DFT results

formula  space group  system  theory  remark  result  experiment
Co-Sn-Pb compound Co2Sn3Pb  Pn-3m, No. 224  -  PBEsol  without LO-TO splitting  highest zone-center phonon 188 cm⁻¹  -
Re-Ru compound Re3Ru  Imm2, No. 44  -  LAK  -  density of states within about 0.2 eV of the Fermi level 0.630 states/eV per atom; mean Fermi velocity 5.202 10⁵ m/s  -
TiFeO3  R3c  -  HSE06  -  calculated band gap 1.75 eV  -
hcp Co  P63/mmc  -  PBEsol  -  elastic constant C13 133.5 GPa; elastic constant C33 470.5 GPa; elastic constant C44 111.1 GPa; largest spin moment on one atom 1.552 μB; Poisson's ratio (Hill average) 0.291; longitudinal speed of sound in a polycrystal 6.548 km/s  C13 = 103 GPa (hcp), C33 = 358.1 GPa (hcp, single crystal, 298 K), C44 = 75.5 GPa (single crystal, 300 K), ordered moment = 1.71 μB (powder, for Co), Poisson's ratio = 0.31 (polycrystal, 295 K), longitudinal speed of sound = 5.88 km/s (293 K)
Rb3RhH6 (rubidium rhodium hydride)  Fm-3m, No. 225  -  LMBJ  -  calculated smallest direct gap 4.149 eV  -
Tl2LiCrH6 (thallium lithium chromium hydride)  P-3m1, No. 164  -  WC  -  magnetic moment 0.30 μB per atom  -
ReFeGe (rhenium iron germanide)  P63/mmc, No. 194  -  MACE-MPA-0 (machine-learned potential)  -  lowest optical phonon at the zone centre (negative if imaginary) -71.09 cm⁻¹  -
C2 N2 Te3  Pnma, No. 62  -  rVV10  -  volume 25.5 Å³ per atom  -
rutile VO2  P42/mnm, No. 136  -2.4% uniaxial strain along [110]  vdW-DF-cx  -  magnetic moment 0.33 μB per atom  -
Br1 I1 Na2  R-3m, No. 166  -  PBEsol  -  density 3.592 g/cm³; mean distance to the nearest neighbour 3.044 Å; lattice constant a 4.355 Å; lattice constant c 21.34 Å; shortest distance from Na to another atom 3.005 Å  -
MnCu4Al5  P4/mmm  -  LDA  -  magnetic moment 0.10 μB per atom  -
Co-Ni-Cu-Sn compound CoNi2CuSn4  P3m1, No. 156  +2.25% shear strain between [0001] and [11-20]  HSE06  -  density of states within about 0.2 eV of the Fermi level 0.417 states/eV per atom; energy relative to the unstrained cell 2.060 meV/atom; shear stress 1.685 GPa  -
RuGaO3 (ruthenium gallium oxide)  R-3, No. 148  -  r²SCAN  -  density of states within about 0.2 eV of the Fermi level 0.323 states/eV per atom; spin polarisation near the Fermi level -100 %; largest spin moment on one atom 0.880 μB  -
AlAsSe  P21/m  -  r2SCAN+D3(BJ)  -  formation energy -0.61 eV per atom  -
NaRhF6 (sodium rhodium fluoride)  R-3, No. 148  +1% biaxial strain in the (0001) plane, other dimensions held  PBEsol  -  density of states within about 0.2 eV of the Fermi level 0.908 states/eV per atom; spin polarisation near the Fermi level -100 %; largest spin moment on one atom 1.191 μB; mean in-plane stress, positive in tension 0.141 GPa  -
Sr-Ir-Cu compound Sr3Ir7Cu2  R-3m, No. 166  at 2.5 GPa  r²SCAN  -  lattice constant a 5.343 Å; lattice constant c 25.60 Å; density 13.66 g/cm³; mean distance to the nearest neighbour 2.710 Å; mean distance from the Ir site to its first shell of neighbours 2.654 Å  -
ScZrN2 (scandium zirconium nitride)  P4/mmm, No. 123  -  HSE06  doubtful: it includes the strain energy of another functional's geometry  formation energy -2.05 eV per atom  -
Zr2BiAs (zirconium bismuth arsenide)  R-3m, No. 166  -  r²SCAN  -  volume 23.3 Å³ per atom  -
NbAu7  Fm-3m  -  r²SCAN  -  formation energy 0.16 eV per atom  -
Al1 Cl4 F4 Rb2 Sc1  I4/mmm, No. 139  -  SG4  -  calculated smallest direct gap 4.458 eV  -
Co-Sn-Al compound CoSnAl2  Cmcm, No. 63  -  HSE06  -  bulk modulus 119 GPa  -
Hf2 N2 O1  I4/mmm, No. 139  -  PBEsol+U  -  volume 17.1 Å³ per atom  -
ZnV2O6 (zinc vanadium oxide)  C2, No. 5  -3% uniaxial strain along [100]  PET-OMat-S (machine-learned potential)  -  volume 14.0 Å³ per atom  unstrained ZnV2O6 (C2): volume = 11.07 Å³/atom (diffraction)
Hf1 Se2 Te2 Zr1  C2/m, No. 12  -  r2SCAN+D3(BJ)  -  density of states within about 0.2 eV of the Fermi level 0.090 states/eV per atom; shear modulus (Hill average) 21.21 GPa; Young's modulus (Hill average) 50.77 GPa; Poisson's ratio (Hill average) 0.197  -